DFT results

MgZr₃N (space group Pmmm), -2.4% uniaxial strain along [100]; DFT-HSE06; lowest ω_opt(Γ) (< 0 if imaginary): 141.7 cm^-1
CdZn₃S₂Se₂ (space group Amm2); DFT (LDA); computed smallest valence-to-conduction band gap at the same k-point: 1.093 eV
MgCu2SiSeTe3 (space group Cm), +1.5% biaxial strain in the (001) plane; PET-MAD-S 1.6 (machine-learned potential) (remark: without LO-TO splitting); highest Γ-point phonon frequency: 361 cm^-1
CdGeO3 ilmenite (space group R-3); DFT-HSE06; V/N: 11.3 A^3/atom; vs expt.: CdGeO3 (C2/c): volume 13.41 Å³/atom (diffraction)
HfPtGa (space group P6̄m2); MS2; V/N: 16.5 A^3/atom
CsK₂ScP₂O₈ (space group P3̄m1), -2.4% uniaxial strain along [11-20]; DFT-PBEsol (remark: without LO-TO splitting); highest Γ-point phonon frequency: 1139 cm^-1
D022 niobium trialuminide, -1.5% uniaxial strain along [100]; DFT-PBEsol; lowest ω_opt(Γ) (< 0 if imaginary): 174.8 cm^-1
Li2HfWO6 (space group R-3); DFT-HSE06; computed smallest valence-to-conduction band gap at the same k-point: 4.584 eV; harmonic average of the effective mass of holes over crystal directions: 1.760 m₀; VRH shear modulus G: 96.71 GPa; VRH-averaged elastic modulus E: 238.2 GPa; C11: 271.4 GPa; C12: 51.64 GPa
Sc₃AuGa₂AlGe₂ (space group Amm2); DFT-PBEsol; θ_D from elastic constants: 300.7 K
BiSbF6 (space group Amm2); EV93; computed band gap E_g: 4.69 eV
Ba₂GaSbO₆ (space group Fm3̄m); DFT-PBEsol; ν_VRH: 0.256; aggregate compressional wave velocity V_P: 6.151 km/s; aggregate shear-wave velocity V_S: 3.525 km/s; θ_D from elastic constants: 496.1 K
Sc₂Zr₂FeRuCo₂ (space group I4mm), -1.2% biaxial strain in the (001) plane; PET-OMat-S (machine-learned potential); elastic strain energy: 3.892 meV per atom; mean in-plane stress (negative in compression): -3.270 GPa
MnGa₄ (space group Pnnm); DFT-HSE06 (remark: not the ground state); density of states within about 0.2 eV of the Fermi energy: 0.272 states/eV per atom; near-E_F spin polarization: -12.82 %; maximum local spin moment: 4.397 μB; vs expt.: MnGa4 (cubic PtHg4 type, Im-3m): ordered moment 0.8 μB (for Mn, 1.5 K, neutron powder diffraction)
NbAu (space group Cmme); DFT (LDA); aggregate shear-wave velocity V_S: 1.642 km/s; θ_D from elastic constants: 216.1 K
MoNi₂ (space group C2/c); DFT-HSE06; density of states within about 0.2 eV of the Fermi energy: 0.521 states/eV per atom
SrAuAs (space group P6̄m2), on the lattice of SrAuP; DFT (LDA); density of states within about 0.2 eV of the Fermi energy: 0.290 states/eV per atom; average electron speed at the Fermi level: 4.120 10⁵ m/s
Sr2Zn (space group I4/mmm); DFT-HSE06; VRH shear modulus G: 12.75 GPa; VRH-averaged elastic modulus E: 30.66 GPa; C11: 41.12 GPa; C12: 4.46 GPa; C13: 8.58 GPa; C33: 29.80 GPa
magnesium gallium selenide (space group Fd3̄m); TASK; electron effective mass m*: 0.36 m₀
aluminum niobate (space group P2/c); DFT-PBEsol; VRH shear modulus G: 90.67 GPa; VRH-averaged elastic modulus E: 237.7 GPa; ν_VRH: 0.311; aggregate compressional wave velocity V_P: 8.064 km/s; aggregate shear-wave velocity V_S: 4.225 km/s
wurtzite gallium nitride, +3% shear strain between [0001] and [1-100]; DFT-PBEsol (remark: without LO-TO splitting); highest Γ-point phonon frequency: 677 cm^-1; vs expt.: unstrained GaN (P63mc): highest zone-centre phonon 692 cm⁻¹ (300 K, inelastic x-ray scattering)
MoAu₄ (space group R3̄m); DFT-r2SCAN; formation energy per atom: 0.14 eV/atom
Zr₂RuSi₂ (space group Immm); AM05; V/N: 16.4 A^3/atom
Cd₆Se₂TeS₃ (space group P1); Stillinger-Weber (force field); VRH shear modulus G: 33.06 GPa; VRH-averaged elastic modulus E: 82.64 GPa; ν_VRH: 0.250; aggregate compressional wave velocity V_P: 4.293 km/s; aggregate shear-wave velocity V_S: 2.479 km/s; θ_D from elastic constants: 272.6 K
Sc₃S₄ (space group I4/mmm); DFT-r2SCAN; intrinsic resistivity at 300 K: 26.1 μΩ·cm
beryllium telluride (space group F4̄3m), -1.2% biaxial strain in the (110) plane; DFT-HSE06; computed smallest valence-to-conduction band gap at the same k-point: 4.342 eV; vs expt.: unstrained BeTe (zinc blende, F-43m): smallest direct gap 4.1 eV (300 K, optical reflection)
ScGa4N5 (space group I4/m); rev-vdW-DF2; computed smallest valence-to-conduction band gap at the same k-point: 1.857 eV
Ge₁₁C₅ (space group P3m1); DFT-r2SCAN; density of states within about 0.4 eV of the Fermi energy: 0.144 states/eV per atom
Mg₂NiN₂ (space group C2/m), -1.5% biaxial strain in the (001) plane; DFT-PBEsol; lowest ω_opt(Γ) (< 0 if imaginary): 140.9 cm^-1
MgHgZnCdTe₄ (space group Cm); DFT-r2SCAN; V/N: 33.2 A^3/atom
BaInCu₂ (space group R3m); SevenNet-l3i5 (machine-learned potential); formation energy per atom: -0.14 eV/atom
FeGaSi (space group F-43m), on the lattice of FeGaGe; HSEsol (remark: doubtful: the cells may be in different spin or electronic states, so their differences needn't come from the stated change); density of states within about 0.2 eV of the Fermi energy: 0.287 states/eV per atom
NbPd₂ (space group Immm), -3% biaxial strain in the (100) plane, other dimensions held; DFT-HSE06; computed band gap E_g: 0.00 eV